| Formula | Space group | Method | Result | lab value |
|---|---|---|---|---|
| Ga4P4Se3S13 | P1 | r2SCAN+rVV10, averaged at 300 K | average hole effective mass 1.80 m0 | - |
| orthorhombic BaSrO2 (barium strontium oxide) | Pmmn | r2SCAN, averaged at 300 K | average hole effective mass 1.03 m0 | - |
| trigonal TlLaCd3Se5 (thallium lanthanum cadmium selenide) | P3m1 | r2SCAN+rVV10, averaged at 300 K | average hole effective mass 1.43 m0 | - |
| P-copper tungsten sulfide | - | r2SCAN+rVV10, averaged at 300 K | average hole effective mass 1.20 m0 | - |
| CsCl-type thallous iodide | Pm-3m | r2SCAN+rVV10, averaged at 300 K | average hole effective mass 0.57 m0 | - |
| alpha-manganese monoselenide | Fm-3m | r2SCAN+rVV10, averaged at 300 K | average hole effective mass 0.36 m0 | - |
| orthorhombic YGaSe3 (yttrium gallium selenide) | Cmc2_1 | a calculation of effective masses (r2SCAN on HSE06+D3's structure, without spin-orbit coupling) | average hole effective mass 0.74 m0; m*_DOS,e 0.53 m0; electron effective mass in the lightest direction 0.21 m0; heaviest principal electron mass 1.67 m0; interband spacing to the next-higher band at the electron band edge 0.14 eV; density of states effective mass of holes mdh 0.86 m0 | - |
| rhombohedral molybdenum(IV) sulfide | - | a calculation of effective masses (r2SCAN on HSE06+D3's structure, without spin-orbit coupling) | average hole effective mass 0.65 m0; m*_DOS,e 1.97 m0; electron effective mass in the lightest direction 0.48 m0; heaviest principal electron mass 0.69 m0; interband spacing to the next-higher band at the electron band edge 1.13 eV; density of states effective mass of holes mdh 0.65 m0 | MoS2 (2H, P63/mmc): hole mass = 0.8 m_e (in the basal plane, 20 K, ARPES); MoS2 (P63/mmc): electron mass = 0.85 m_e (approximate, electron-doped surface layer, density of order 1e13 cm-2, ARPES) |
| orthorhombic Li3AgS2 (lithium silver sulfide) | Ibam | r2SCAN+rVV10, averaged at 300 K | average hole effective mass 0.60 m0 | - |
| monoclinic Ga2GeS4 | P2 | r2SCAN+rVV10, averaged at 300 K | average hole effective mass 0.57 m0 | - |
| chalcopyrite silver indium ditelluride | - | r2SCAN+rVV10, averaged at 300 K | average hole effective mass 0.47 m0 | - |
| orthorhombic CaZn2O3 (calcium zinc oxide) | Cmc2_1 | r2SCAN, averaged at 300 K | average hole effective mass 2.569 m0 | - |